Ni4AuPdRh2Ge4 (No. 107) | PET-OMAD-S (machine-learned potential) (remark: without LO-TO splitting) | ω_max(Γ): 316 cm⁻¹
GaBiAg2S4 (No. 82), lattice parameters set to Ag2BiGaSe4 values | HSE06 (remark: without LO-TO splitting) | ω_max(Γ): 295 cm⁻¹
V2ZnN4 (No. 227), lattice parameters set to ZnTa2N4 values | MACE-MPA-0 (machine-learned potential) (remark: without LO-TO splitting) | ω_max(Γ): 544 cm⁻¹
vacancy-ordered double perovskite SnRb2Cl6 | PBEsol (remark: without LO-TO splitting) | ω_max(Γ): 299 cm⁻¹ [experimental value: highest zone-centre phonon 318.2 cm⁻¹ (single crystal, 295 K, Raman)]